Calculated properties

Calculations on Cu(Mg) (site 1 of 2) in ordered Mg0.6Zn0.4O [#166] (1 in 12) with DFT-PBE yield a lattice constant a of 3.030 Å, a lattice constant c of 37.13 Å, a mean distance from the doped site to its 6 nearest neighbours of 2.160 Å and a change in volume per atom of 0.093 %.
With DFT-PBEsol, we obtain for ordered In0.25Ga0.5Al0.25Sb [#25] (under -2.25% of biaxial strain in the (100) plane ({100} on the underlying tetragonal axes)) a lattice constant a of 4.309 Å, a lattice constant b of 4.475 Å and a lattice constant c of 12.16 Å.
With DFT-PBE, we obtain for Co(Cr) in Sr3CrN3 [#176] (1 in 4) a lattice constant a of 7.761 Å, a lattice constant c of 5.271 Å, a mean distance from the doped site to its 3 nearest neighbours of 1.773 Å and a change in volume per atom of -1.314 %.
With DFT-PBEsol, we obtain for Sr3SnTi2O9 [#65] a lattice constant a of 5.584 Å, a lattice constant b of 16.76 Å, a lattice constant c of 3.962 Å, a density of 5.564 g/cm³, a mean distance to the nearest neighbour of 2.099 Å and a mean distance from Ti to its 6 nearest neighbours of 1.956 Å.
Calculations on Ga2TeSe [P-6m2] with PBE+D3(BJ) yield a lattice constant a of 3.940 Å and a lattice constant c of 16.20 Å.
With DFT-PBE, we obtain for Cd(In) in InAlS3 [#161] (1 in 6) a lattice constant a of 6.363 Å, a lattice constant c of 17.05 Å, a mean distance from the doped site to its 6 nearest neighbours of 2.690 Å and a change in volume per atom of 0.031 %.
As measured, AgHgAsS3 (Cc) has a = 6.643, c = 7.732 Å (X-ray diffraction, on the paper's own axes). With DFT-r2SCAN, we obtain for laffittite (AgHgAsS3) a lattice constant a of 6.697 Å, a lattice constant b of 11.34 Å, a lattice constant c of 7.844 Å and a β of the conventional cell of 114.0 °.
With DFT (LDA), we obtain for Bi(Sn) in ordered HfSn0.5Si0.5O4 [#119] (1 in 4) a lattice constant a of 6.634 Å, a lattice constant c of 6.400 Å, a mean distance from the doped site to its 4 nearest neighbours of 2.046 Å and a change in volume per atom of 1.311 %.
Calculations on YSc2InN4 [I-4m2] with DFT-PBEsol yield a lattice constant a of 4.623 Å and a lattice constant c of 9.232 Å.
Experimentally, HfNCl (R-3m) has a = 3.58, c = 27.71 Å (beta (SmSI-type), hexagonal setting, powder XRD). Calculations on β-HfNCl with PBE+D3(BJ) yield a lattice constant a of 3.564 Å and a lattice constant c of 27.56 Å.
Calculations on O substituting for N in Ti2CN [R-3m] (25% O) with DFT-PBE yield a lattice constant a of 3.033 Å, a lattice constant c of 14.95 Å, a mean distance from the doped site to its 6 nearest neighbours of 2.201 Å and a change in volume per atom of 0.473 %.
Calculations on In(W) (site 3 of 4) in ordered WS1.25Se0.75 [#6] (12.5% In) with PBE+D3(BJ) yield a lattice constant a of 5.642 Å, a lattice constant b of 3.258 Å, a lattice constant c of 12.33 Å, a mean distance from the doped site to its 6 nearest neighbours of 2.611 Å and a change in volume per atom of 3.191 %.
Experimentally, WP2 (C2/m) has a = 8.49, b = 3.162, c = 7.456 Å (alpha, monoclinic OsGe2-type, single crystal, single-crystal X-ray diffraction, on the paper's own axes) and a density of 9.3 g/cm³ (α). Calculations on α-WP2 with DFT-PBEsol yield a lattice constant a of 8.457 Å, a lattice constant b of 3.148 Å, a lattice constant c of 7.446 Å, a density of 9.437 g/cm³, a mean distance to the nearest neighbour of 2.378 Å and a β of the conventional cell of 119.2 °.
With DFT-PBE, we obtain for Se substituting for C in hexagonal WC [P-6m2] (under -3% of biaxial strain in the (0001) plane, 1 in 18) a lattice constant a of 2.836 Å, a lattice constant c of 2.931 Å, a mean distance from the doped site to its 6 nearest neighbours of 2.329 Å and a change in volume per atom of 1.729 %.
Experimentally, PtGa2 (Fm-3m) has a = 5.91 Å (C1 (fluorite or antifluorite type)). With DFT-PBEsol, we obtain for fluorite-type PtGa2 [Fm-3m] a lattice constant a of 5.918 Å, a density of 10.72 g/cm³, a mean distance to the nearest neighbour of 2.563 Å and a mean distance from Ga to its 4 nearest neighbours of 2.563 Å.
Calculations on Al(Zn) (site 1 of 4) in ordered Mg0.2Zn0.8O [#160] (6.25% Al) with DFT-PBE yield a lattice constant a of 3.270 Å, a lattice constant c of 39.92 Å, a mean distance from the doped site to its 4 nearest neighbours of 1.820 Å and a change in volume per atom of -0.218 %.
Calculations on ordered Ta0.25Nb0.75P [#5] with DFT-PBEsol yield a lattice constant a of 4.690 Å, a lattice constant b of 11.29 Å and a lattice constant c of 4.690 Å.
With DFT-PBE, we obtain for CoCu2 [I4/mmm] a lattice constant a of 2.497 Å, a lattice constant c of 11.25 Å, a density of 8.810 g/cm³, a mean distance to the nearest neighbour of 2.497 Å and a shortest distance between two atoms of 2.497 Å.
Calculations on Be(Ga) in WZ GaAs (1 in 18) with DFT-PBEsol yield a lattice constant a of 3.980 Å, a lattice constant c of 6.592 Å, a mean distance from the doped site to its 4 nearest neighbours of 2.276 Å and a change in volume per atom of -1.744 %.
With DFT-PBE, we obtain for InGaAl2O6 [R3] a lattice constant a of 5.083 Å and a lattice constant c of 13.58 Å.
Calculations on ordered W0.25Mo0.75SeTe [#156] with rev-vdW-DF2 yield a lattice constant a of 3.418 Å and a lattice constant c of 27.10 Å.
With DFT-r2SCAN, we obtain for In5AlAs2Sb4 [#6] a lattice constant a of 7.763 Å, a lattice constant b of 4.485 Å, a lattice constant c of 10.98 Å, a density of 5.374 g/cm³, a mean distance to the nearest neighbour of 2.676 Å and a β of the conventional cell of 90.12 °.
Calculations on Cd(Sb) (7-fold site) in Mo3Sb7 [#229] (7.14% Cd) with DFT-PBEsol yield a lattice constant a of 9.529 Å, a mean distance from the doped site to its 7 nearest neighbours of 3.048 Å and a change in volume per atom of -0.371 %.
With DFT-r2SCAN, we obtain for B(Si) (site 4 of 4) in MoSi4C5 [#156] (1 in 16) a lattice constant a of 3.083 Å, a lattice constant c of 12.99 Å, a mean distance from the doped site to its 4 nearest neighbours of 1.758 Å and a change in volume per atom of -1.640 %.
With DFT-PBEsol, we obtain for LiCo2 [#194] a lattice constant a of 4.670 Å and a lattice constant c of 7.545 Å.
Calculations on PdNiSi2 [P21/m] with DFT-PBE yield a lattice constant a of 5.418 Å, a lattice constant b of 3.414 Å and a lattice constant c of 5.922 Å.
With DFT-PBEsol, we obtain for Cd2ZnSTe2 [#156] a lattice constant a of 4.321 Å, a lattice constant c of 10.62 Å, a density of 5.586 g/cm³, a mean distance to the nearest neighbour of 2.579 Å and a shortest distance between two atoms of 2.509 Å.
Calculations on ZrSn2S4Se2 [#156] with PBE+D3(BJ) yield a lattice constant a of 3.706 Å and a lattice constant c of 17.59 Å.
With DFT-PBE, we obtain for Si(Al) (next to 4 Ag and 8 Al) in AgAl3 [#123] (under -1% of biaxial strain in the (001) plane, 4.17% Si) a lattice constant a of 2.860 Å, a lattice constant c of 8.065 Å, a mean distance from the doped site to its 12 nearest neighbours of 2.854 Å and a change in volume per atom of 0.193 %.
With DFT-r2SCAN, we obtain for In(Pt) in cubic Laves phase CaPt2 (1 in 16) a lattice constant a of 7.701 Å, a mean distance from the doped site to its 6 nearest neighbours of 2.711 Å and a change in volume per atom of 1.670 %.
With DFT-PBEsol, we obtain for a two-dimensional structure of HfSe2 (under -0.8% of biaxial strain in its plane) a lattice constant a of 3.678 Å and a height between the outermost atoms of 3.178 Å.
Calculations on Hg(Ga) in a sheet of GaAlO3 (1 in 7) with DFT-PBEsol yield a lattice constant a of 3.001 Å, a height between the outermost atoms of 4.665 Å, a mean distance from the doped site to its 4 nearest neighbours of 2.184 Å and a change in area per atom of 1.872 %.